Calculated properties

Q: What does DFT-PBEsol give for wurtzite GaN (space group P63mc) (+3% biaxial strain in the (0001) plane)?
A: The perpendicular strain ε_⊥ along the (0001) normal is -1.415 %.

Task: estimate the DFT-PBEsol result for ScPb₂AsO₆ (space group P4/mmm, no. 123).
Answer: enthalpy of formation -1.74 eV per atom

Task: estimate the DFT-r2SCAN result for SnPbCd₂Zn₄Te₈ (space group Pm, no. 6) (ε_biax = -1.2% in the (010) plane).
Answer: calculated smallest direct gap 1.510 eV

Task: estimate the DFT-PBE result for LaNi₂Si (space group R3̄m, no. 166).
Answer: V/N 17.8 A^3/atom
In experiments on it, the volume is 17.63 Å³/atom (293 K, diffraction).

Q: What does DFT-PBEsol give for InB3Sb4 (space group P-43m)?
A: The lowest optical-branch frequency at the BZ center (negative for an imaginary mode) is 66.86 1/cm.

Task: estimate the rigid-ion Morse (force field) result for BaSrZr₂O₆ (space group P4/mmm, no. 123).
Answer: V/N 14.6 A^3/atom

Task: estimate the RPBE result for FeCoSeTe (space group Pmm2, no. 25).
Answer: calculated band gap E_g 0.00 eV

Q: What does GFN1-xTB (tight binding) give for Sn₅Ge₇ (space group P3, no. 143)?
A: The V/N is 27.4 A^3/atom.